First-principles data

Al₂BeC₂ in P6₃mc / PBE / magnetic moment: 0.0 μB/atom
trirutile FeMgLiF₆ in P4₂nm / PBE+U / magnetic moment: 0.0 μB/atom
LiCu(CN)2 in P3m1 / r2SCAN / magnetic moment: 0.0 μB/atom
Ti₃SiC₂ (titanium silicocarbide) in P6₃/mmc / r2SCAN / magnetic moment: 0.0 μB/atom
RePdF₆ in R3̄ / r2SCAN / magnetic moment: 0.1 μB/atom
Tl3MoCl5 in Pc / r²SCAN+U+rVV10 / magnetic moment: 0.0 μB/atom
S₈I in P1̄ / r²SCAN+rVV10 / magnetic moment: 0.0 μB/atom
BaNiO₃ (barium nickelate) in Pnma / PBE / magnetic moment: 0.0 μB/atom
CuRe₂O₈ (copper(II) perrhenate) in C2/m / r²SCAN+rVV10 / magnetic moment: 0.0 μB/atom; vs experimental value: saturation moment per atom 0.09091 μB (powder, 2 K, VSM M-H curve to 9 T)
Ni₅F₁₂ in P2/m / r²SCAN+U / magnetic moment: 0.0 μB/atom
PdCuF₆ in R3̄ / r2SCAN / magnetic moment: 0.0 μB/atom
ordered Cs₁.₅Li₀.₅AgBi in C2/m / r²SCAN+rVV10 / magnetic moment: 0.0 μB/atom
Au₃La₃As₄ in C2/m / r²SCAN+rVV10 / magnetic moment: 0.0 μB/atom
BeCaSiO₄ in P6₃ / r2SCAN / magnetic moment: 0.0 μB/atom
TaNiBa₂O₆ in R3̄m / r2SCAN (remark: the magnetic order is undecided) / magnetic moment: 0.0 μB/atom
LaYMgO4 in P4/nmm / r2SCAN / magnetic moment: 0.0 μB/atom
Zr₂BBr₂ in R3̄m / r²SCAN+rVV10 / magnetic moment: 0.0 μB/atom
Hg₄TeI₂ in Fmm2 / rev-vdW-DF2 / magnetic moment: 0.0 μB/atom
NaBTeO5 in Cc / r2SCAN / magnetic moment: 0.0 μB/atom
CsSrHgSb in F-43m / r²SCAN+rVV10 / magnetic moment: 0.0 μB/atom
Co₂Ni₃Se₅ in C2 / r2SCAN / magnetic moment: 0.0 μB/atom
CsNiCl3-type caesium cadmium bromide / r²SCAN+rVV10 / magnetic moment: 0.0 μB/atom
SbF₅ (antimony pentafluoride) in Cc / r²SCAN+D4 / magnetic moment: 0.0 μB/atom
Ba₃Mn₂O₈ (barium manganate(V)) in R3̄m / r²SCAN+U / magnetic moment: 0.0 μB/atom
RuVF8 in P2/c / r²SCAN+U (remark: the magnetic order is undecided) / magnetic moment: 0.0 μB/atom
rock-salt titanium mononitride in Fm3̄m / r2SCAN / magnetic moment: 0.0 μB/atom
MnSO₄ (manganese(II) sulfate) in Pmn2₁ / r²SCAN+U / magnetic moment: 0.0 μB/atom
ordered W₀.₅Mo₀.₅O₃ in P2₁ / r²SCAN+U / magnetic moment: 0.0 μB/atom
MoHfC₂ in Pnma / r2SCAN / magnetic moment: 0.0 μB/atom
LiBPO₄F in Cc / r2SCAN / magnetic moment: 0.0 μB/atom
Fe2TiO4 in I41/a / r²SCAN+U / magnetic moment: 1.1 μB/atom; vs experimental value: Fe2TiO4 (ulvöspinel, Fd-3m): saturation moment per atom 0.029 μB (in a saturating field, approximate; weak net moment of a nominal antiferromagnet)
GdCrTeO6 in P-31c / r²SCAN+U / magnetic moment: 0.0 μB/atom